Compound  Space group  System  observed  Functional  Remark  Result
Au-Sn compound AuSn2  Fm-3m  -  -  revPBE  doubtful  average Fermi velocity 9.264 10⁵ m/s
AgIn2Sn  Cmmm  -  -  DFT-LDA  doubtful  average Fermi velocity 9.316 10⁵ m/s
KI3  I4/mmm  -  -  vdW-DF  -  average Fermi velocity 3.600 10⁵ m/s
MnTe (manganese telluride)  P6_3/mmc  under biaxial strain of +2% in the (11-20) plane  MnTe (P63/mmc): ordered moment 4.62 μB (for Mn, at 2 K, by neutron diffraction, on a single crystal)  GGA-PBEsol  -  average Fermi velocity 3.358 10⁵ m/s; largest on-site spin moment 3.669 μ_B; E(ε) − E(0) 2.992 meV/atom; mean in-plane stress (negative in compression) 1.505 GPa